Within r2SCAN meta-GGA, tetragonal Ge1 Se4 Sn1 [P-42c, No. 112] is found to have a V/N of 29.5 Å³/atom.
tetragonal Cs2 F4 Sr1 [I4/mmm, No. 139] was studied in HSE06 hybrid DFT, where its V/N equals 24.4 Å³/atom.
tetragonal Au1 Hf2 Mo1 [P4/mmm, No. 123] was studied in HSE06 hybrid DFT, where its V/N equals 18.8 Å³/atom.
cubic Sn1 Sr2 [Fm-3m, No. 225] was studied in DFT (PBEsol), where its V/N equals 41.4 Å³/atom. In experiments on Sn1 Sr2 (Pnma), the volume is 37.95 Å³/atom (diffraction).
Within DFT (PBEsol), tetragonal Ag1 Cu2 I4 [P-42m, No. 111] (biaxially strained by +2.4% in the (001) plane) is found to have a V/N of 31.1 Å³/atom.
monoclinic Cl4 O1 Os1 Tl1 [C2/m, No. 12] was studied in r2SCAN+rVV10, where its V/N equals 21.5 Å³/atom.
Within TM, AcTlSe2 [R-3m] is found to have a V/N of 33.6 Å³/atom.
fcc Ir [Fm-3m] (+0.8% biaxial strain in the (111) plane) was studied in MEAM (force field), where its V/N equals 14.3 Å³/atom. When unstrained Ir (Fm-3m) is measured, the volume is 14.15 Å³/atom (diffraction).
cubic Mg3 Ni1 O4 [Pm-3m, No. 221] was studied in DFT (PBEsol), where its V/N equals 9.1 Å³/atom.
Within DFT-LDA, SrAuH3 [R3m] (remark: doubtful: it relaxed to a cell whose proportions differ from the given one's by over 8%) is found to have a V/N of 12.9 Å³/atom.
Within AM05, orthorhombic S1 Te2 Zn3 [Imm2, No. 44] is found to have a V/N of 24.9 Å³/atom.
Within OFR2, orthorhombic Ga1 Na1 S1 Se1 [I212121, No. 24] is found to have a V/N of 23.8 Å³/atom.
Within rVV10, hexagonal tungsten disulphide [P63mc, No. 186] is found to have a V/N of 18.5 Å³/atom. As measured, WS2 (R3m) has a volume of 17.74 Å³/atom (diffraction).
GeNb2SiSb2 [P-4m2] was studied in r2SCAN meta-GGA, where its V/N equals 18.7 Å³/atom.
tetragonal C4 Nb1 Ta5 [P4/m, No. 83] was studied in BEEF-vdW, where its V/N equals 12.2 Å³/atom.
Within HSE06 hybrid DFT, rhombohedral As4 B3 In1 [R3m, No. 160] (at 10 GPa) is found to have a V/N of 15.2 Å³/atom.
Within DFT (PBEsol), Cu3AgIn [Cm] (at 5 GPa) is found to have a V/N of 13.8 Å³/atom.
Within HSE06 hybrid DFT, CdB2ZrS3O3 [P1] is found to have a V/N of 17.7 Å³/atom.
trigonal Ge3 Se1 Te2 [P3m1, No. 156] (biaxially strained by +2.4% in the (0001) plane) was studied in r2SCAN meta-GGA, where its V/N equals 27.0 Å³/atom.
Within r2SCAN meta-GGA, triclinic Cs1 H4 K3 O4 [P1, No. 1] is found to have a V/N of 15.1 Å³/atom.
Within HSE06 hybrid DFT, tetragonal Cl1 H1 In1 [I4/mmm, No. 139] (at 4 GPa) (remark: doubtful: two programs disagree under PBEsol) is found to have a V/N of 20.4 Å³/atom.
10H-silicon carbide [P3m1, No. 156] (at 16 GPa) was studied in DFT (PBEsol), where its V/N equals 9.7 Å³/atom. As measured, SiC (P3m1) at ambient pressure has a volume of 10.34 Å³/atom (diffraction).
Within SCAN, tetragonal Si1 Ta1 [I41md, No. 109] is found to have a V/N of 16.7 Å³/atom.
orthorhombic Ag1 In1 Sn1 [Amm2, No. 38] was studied in r2SCAN meta-GGA, where its V/N equals 23.1 Å³/atom.
Within MACE-MPA-0 (machine-learned potential), tetragonal Pd6 Si1 Y1 [P4/mmm, No. 123] is found to have a V/N of 16.2 Å³/atom.
monoclinic scandium tantalate [C2/c, No. 15] was studied in TM, where its V/N equals 11.1 Å³/atom.
Within DFT (PBEsol), Ag2HgGeTeSSe2 [P1] is found to have a V/N of 26.1 Å³/atom.
triclinic Mo2 S1 Se7 W2 [P1, No. 1] was studied in HSE06+D3(BJ), where its V/N equals 18.6 Å³/atom.
Within r2SCAN meta-GGA, rhombohedral C3 Mo1 Ta2 W1 [R3m, No. 160] is found to have a V/N of 11.8 Å³/atom.
Within optB88-vdW, CN [Pnnm] (-4.5% biaxial strain in the (010) plane) is found to have a V/N of 6.0 Å³/atom.
ZnGa2SiAs3P [Cm] was studied in DFT (PBEsol), where its V/N equals 21.3 Å³/atom.
rhombohedral S5 Se1 Sn3 [R3, No. 146] was studied in rVV10, where its V/N equals 24.2 Å³/atom.